Simulation summary

Ga2NI (P3m1) / rVV10 / DOS near E_F (about ±0.4 eV): 0.305 states/eV per atom
In6P3As2Sb (P-4m2) / HSE06+D3(BJ) / calculated electronic band gap: 0.67 eV
Pb2ScVO6 (Amm2), on the lattice of Pb2ScNbO6 / HSEsol / calculated electronic band gap: 3.20 eV
Ge3CO8 (C2) / DFT-PBEsol / mean atomic volume: 12.3 Å^3/atom
Au4InGe (P-6m2) / DFT-PBE / enthalpy of formation: 0.00 eV per atom
RuRhCo2 (Cmmm), ε_biax = +0.8% in the (001) plane / PET-OMat-S (machine-learned potential) / mean atomic volume: 12.5 Å^3/atom
ScNi5 (P6/mmm), uniaxial strain ∥ [0001]: -2.4%, transverse dimensions constant / DFT-PBE / calculated electronic band gap: 0.00 eV
Li4AgBr5 (I4/mmm) / DFT-PBE / enthalpy of formation: -1.36 eV per atom
HfGeTiSiO8 (I-4m2), pressure: 20 GPa / DFT-PBEsol / mean atomic volume: 9.9 Å^3/atom
HfZr2CN2 (C2/m), ε_biax = -0.5% in the (001) plane / PET-OMat-S (machine-learned potential) / E_strained − E_unstrained: 0.869 meV/atom / half-trace of the in-plane stress tensor (compression negative): -2.270 GPa
SrCaAl2O6 (P4/mmm) / DFT-PBE / mean atomic volume: 10.9 Å^3/atom
NbW2SiGe5 (Cm) / DFT-PBEsol / average Nb-site bond length (10 nearest neighbors): 2.711 angstrom
ZrPtS4 (P2/m), uniaxially strained by +2.4% along [010] / HSE06@PBE (remark: doubtful: the step to a band edge, which was taken from another method's bands, may not hold here) / calculated minimum direct band gap: 1.705 eV
wurtzite aluminum antimonide (P6_3mc), ε_biax = +1.5% in the (0001) plane / PBE+D3(BJ) / mean atomic volume: 29.9 Å^3/atom [experiment: unstrained AlSb (F-43m): volume = 28.86 Å³/atom (diffraction)]
silicon carbide (P3m1), uniaxially strained by +1% along [0001] / DFT-PBEsol / average lateral strain: -0.090 %
Na2Sn2O5 (P4/mmm) / DFT-PBE / enthalpy of formation: -1.45 eV per atom